DFT results

HSE06 hybrid DFT gives tetragonal ZnCoZr₂ [P4/mmm] (remark: not the ground state; doubtful) a N(E) within ~0.2 eV of E_F of 0.538 states/eV per atom, an average Fermi velocity of 3.848 10⁵ m/s, an elastic tensor component C11 of 195.3 GPa, an elastic tensor component C12 of 116.2 GPa, an elastic tensor component C13 of 100.9 GPa and an elastic tensor component C33 of 176.3 GPa.
rSCAN gives hexagonal NiFeAs [P6̄2m] a N(E) within ~0.2 eV of E_F of 0.544 states/eV per atom, a DOS spin polarization near E_F of -21.15 % and a maximum local spin moment of 2.824 μ_B.
TASK gives CaB2S4 [I4/m] an electron effective mass m* of 1.30 m0.
HSE06+D3 gives Sb4As2TeS3 [Cm] (+1.6% uniaxial strain along [010]) a calculated min. direct gap of 0.646 eV, an E_strained − E_unstrained of 1.340 meV atom⁻¹ and a uniaxial tensile stress (negative in compression) of 1.066 GPa.
r²SCAN-L gives orthorhombic Si₂C₃ [Imm2] (remark: doubtful: it includes the strain energy of another functional's geometry) a ΔE_f of 0.48 eV atom⁻¹.
HSE06 hybrid DFT predicts that In3Al5Sb7As [R3m] has a calculated min. direct gap of 0.396 eV.
DFT (PBEsol) predicts that Sc5AsSe4 [Immm] has a N(E) within ~0.2 eV of E_F of 0.514 states/eV per atom.
DFT (PBEsol) gives wadsleyite (Mg2SiO4) [Imma] (+3.6% biaxial strain in the (001) plane, other dimensions held) an E_strained − E_unstrained of 28.58 meV atom⁻¹ and an average of the two in-plane principal stresses (tension taken as positive) of 12.36 GPa.
r²SCAN+D3(BJ) predicts that monoclinic TaHfS₂Se₂ [C2/m] (ε_biax = -0.75% in the (100) plane) has a maximum first-shell S–neighbour separation r_max of 2.521 Å and an ε_zz (z normal to the (100) plane) of 0.296 %.
DFT-LDA predicts that L12 Fe3Ga [Pm-3m] (-1% uniaxial strain along [110]) has a N(E) within ~0.2 eV of E_F of 0.659 states/eV per atom, an average Fermi velocity of 2.480 10⁵ m/s, a DOS spin polarization near E_F of -0.25 % and a maximum local spin moment of 2.287 μ_B. Measurements on unstrained Fe3Ga (Fm-3m) find an ordered moment of 2.5 μB (for Fe).
r²SCAN-L predicts that trigonal TaHfSi₂C₄ [P3m1] has a ΔE_f of -0.11 eV atom⁻¹.
DFT (PBEsol) predicts that rhombohedral BiCsSSe [R3m] has a lowest zone-centre optic mode frequency (negative when imaginary) of 43.96 cm-1, an average high-frequency dielectric constant of 8.659 and a directionally averaged long-wavelength refractive index of 2.943.
GLLB-SC gives hexagonal ZnTe [P6₄22] (at a pressure of 6 GPa) a hole effective mass (harmonic mean over directions) of 0.279 m0. In the lab, ZnTe (F-43m) at ambient pressure shows a hole mass of 0.6 m_e (300 K).
MACE-MPA-0 (machine-learned potential) predicts that orthorhombic Ti₃WO₈ [Immm] (ε_biax = -2.4% in the (001) plane) has an E_strained − E_unstrained of 19.11 meV atom⁻¹ and an average of the two in-plane principal stresses (tension taken as positive) of -12.03 GPa.
DFT (PBEsol) gives rhombohedral MoTa₂Si₅C₈ [R3m] a N(E) within ~0.4 eV of E_F of 0.338 states/eV per atom.
r2SCAN meta-GGA predicts that LaAuGa2Al4 [P4/mmm] has a lowest zone-centre optic mode frequency (negative when imaginary) of 65.98 cm-1.